Computed values

When Cs$_{3}$AgZn$_{2}$As$_{3}$ (No. 189) is calculated with r2SCAN+rVV10, the shear modulus is 18 GPa and the Young's modulus is 46 GPa.
We ran r2SCAN on LaIr3PtBe4 (Imm2) (no spin) and found that its shear modulus is 73.4 GPa and its Young's modulus is 186 GPa.
When AlTi$_{4}$N$_{3}$ MAX phase is calculated with PBE, the shear modulus is 150.1 GPa and the Young's modulus is 360 GPa. In experiments on AlTi4N3 (P63/mmc), the shear modulus is 127 GPa (polycrystal, less than 1 vol% TiN) and the Young's modulus is 310 GPa (polycrystal, 295 K, ultrasonic pulse-echo).
We ran r2SCAN+U on MoO(PO$_{4}$) (No. 85) and found that its shear modulus is 47 GPa and its Young's modulus is 109 GPa.
We ran r2SCAN on NaLiB$_{2}$O$_{4}$ (No. 4) and found that its shear modulus is 28 GPa and its Young's modulus is 68 GPa.
We ran r2SCAN on MgAl$_{2}$GeO$_{6}$ (No. 146) and found that its shear modulus is 135 GPa and its Young's modulus is 337 GPa.
When FeBe$_{4}$Si (No. 216) is calculated with r2SCAN, the shear modulus is 176 GPa and the Young's modulus is 401 GPa.
When ScCuGe (No. 187) is calculated with r2SCAN, the shear modulus is 76 GPa and the Young's modulus is 186 GPa.